Simulation summary

BaScTe2F (P4/mmm, #123) / PET-MAD-S 1.6 (machine-learned potential) / elastic constant C44: 26.42 GPa / Poisson's ratio (Hill average): 0.239 / longitudinal speed of sound in a polycrystal: 4.301 km/s / transverse speed of sound in a polycrystal: 2.518 km/s / elastic Debye temperature: 271.8 K
C2H6Te6 (P2_1/c, #14) / rVV10 / energy of formation: 0.5 eV/atom
AsS (P-3m1) / r2SCAN0 / computed smallest direct gap: 0.978 eV
Ba2SrScO6 (Fm-3m, #225), at 4 GPa / DFT-r2SCAN / density of states within about 0.2 eV of the Fermi level: 1.479 states/eV per atom
MgZrN2 (I4_1/amd, #141) / DFT-r2SCAN / hole mass (harmonic mean over directions): 0.436 m_e / shear modulus (Hill average): 143.5 GPa / Young's modulus (Hill average): 347.2 GPa / elastic constant C11: 414.4 GPa / elastic constant C12: 134.0 GPa
SnPt2SSe5 (Cm), on the lattice of TiPt2SSe5 / HSE06+D3(BJ) / computed smallest direct gap: 1.538 eV
Sn2Cd2S3Se (Pmm2, #25), on the lattice of Pb2Cd2S3Se / DFT-HSE06 / onset of strong absorption (10 per μm): 2.307 eV / reflectance at 589 nm: 25.57 % / refractive index at 589 nm: 3.020 / extinction coefficient at 589 nm: 0.261 / refractive index at 193 nm: 1.712 / extinction coefficient at 193 nm: 1.909
UAgGa (P63/mmc) / DFT-PBEsol / transverse speed of sound in a polycrystal: 2.220 km/s / elastic Debye temperature: 277.1 K
CaCu2Se2 (P-3m1) / DFT-PBEsol (remark: without LO-TO splitting) / top optical phonon: 216 cm-1
Cd3ZnS4 (R-3m, #166), at 8 GPa / GW (G0W0 from r2SCAN) / computed band gap: 1.1 eV
WFeNi6 (P4/mmm, #123), at 2.5 GPa / DFT-PBEsol / density of states within about 0.2 eV of the Fermi level: 1.208 states/eV per atom / spin polarisation near the Fermi level: -40.39 % / largest spin moment on one atom: 2.925 μB / magnetocrystalline anisotropy (positive for an easy axis): 0.070 meV/atom / magnetocrystalline anisotropy per volume (positive for an easy axis): 1.016 MJ/m³ / orbital moment of the most magnetic element: 0.072 μB
Hg2NCl (P6_3/mmc, #194) / DFT-HSE06 / energy of formation: 0.1 eV/atom
PtTe2 (P21/c) / rev-vdW-DF2 / bulk modulus: 73 GPa
Mg2TeSO8 (P-4m2, #115) / DFT-HSE06 / computed band gap: 5.2 eV
VWMnGe (F-43m, #216) / DFT-r2SCAN (remark: not the ground state; doubtful) / energy of formation: 0.2 eV/atom
Te (P4_1, #76) / rev-vdW-DF2 / volume: 34 Å³/atom; vs expt.: Te (P3121): volume = 33.99 Å³/atom (diffraction)